## ordered Cd0.5Zn0.5S [No. 160], -1.6% [0001] uniaxial strain
PBEsol results
frequency of the lowest Γ-point optical mode (negative values denote imaginary frequencies): 50.66 cm-1

## MgGeP2 [I-42d]
PBEsol on HSE06 bands + spin-orbit coupling results
spherically averaged electron mobility μ_n (300 K): 427.0 cm² V⁻¹ s⁻¹
electron mobility perpendicular to the c axis at 300 K: 472.9 cm² V⁻¹ s⁻¹
electron mobility (∥ c, 300 K): 335.0 cm² V⁻¹ s⁻¹
directionally averaged hole mobility at 300 K: 306.1 cm² V⁻¹ s⁻¹
basal-plane hole mobility at 300 K: 246.2 cm² V⁻¹ s⁻¹
c-axis μ_p at 300 K: 425.9 cm² V⁻¹ s⁻¹

## Al3NP2 [No. 156], under biaxial strain of -3% in the (0001) plane, other dimensions fixed
r2SCAN results
total energy per atom referenced to zero strain: 25.14 meV per atom
average of the two in-plane principal stresses (tension taken as positive): -8.354 GPa

## V2Ti [No. 65]
PET-OMat-S (machine-learned potential) results
bulk modulus B: 139 GPa

## WC-type niobium mononitride
r2SCAN+rVV10 results
mean atomic volume: 11.0 A^3/atom
experiment: volume = 10.44 Å³/atom (diffraction)

## CrBa2SbO6 [No. 225], (111) biaxial strain, ε = -0.75%
HSE06 results
mean atomic volume: 12.8 A^3/atom

## BiMg4 [No. 164]
PET-OMat-S (machine-learned potential) results
ΔE_f: 0.01 eV/atom

## Al6P2AsSb3 [No. 156]
PBEsol results
frequency of the lowest Γ-point optical mode (negative values denote imaginary frequencies): 34.29 cm-1

## Ti3N4 (titanium(IV) nitride) [No. 62]
PET-MAD-S 1.6+D3(BJ) (machine-learned potential) results
frequency of the lowest Γ-point optical mode (negative values denote imaginary frequencies): 56.74 cm-1

## YAsS2 [No. 8]
PBEsol results
frequency of the lowest Γ-point optical mode (negative values denote imaginary frequencies): 59.66 cm-1

## GeC (germanium carbide) [No. 187], (0001) biaxial strain, ε = -2%
TM results
total energy per atom referenced to zero strain: 15.64 meV per atom
average of the two in-plane principal stresses (tension taken as positive): -10.06 GPa

## GaCoIrSc [No. 216]
HSE06 results
remark: without LO-TO splitting
ω_max(Γ): 302 cm-1

## Sr4Sb2O [No. 107]
r2SCAN results
bulk modulus B: 42 GPa

## ordered ZrIn0.5Al0.5 [No. 119]
mBEEF results
average DOS within approximately ±0.2 eV of the Fermi level: 0.493 states/eV per atom
average band velocity magnitude at E_F: 3.290 10⁵ m/s

## AlLaTe2 [No. 1]
MS-B86bl results
calculated VBM–CBM gap: 0.43 eV

## ZnPd2Au [No. 139]
PBEsol results
average DOS within approximately ±0.2 eV of the Fermi level: 0.292 states/eV per atom
average band velocity magnitude at E_F: 8.072 10⁵ m/s
VRH shear modulus G: 41.74 GPa
Young's modulus E in the Hill approximation: 116.0 GPa
C11: 204.9 GPa
C12: 148.7 GPa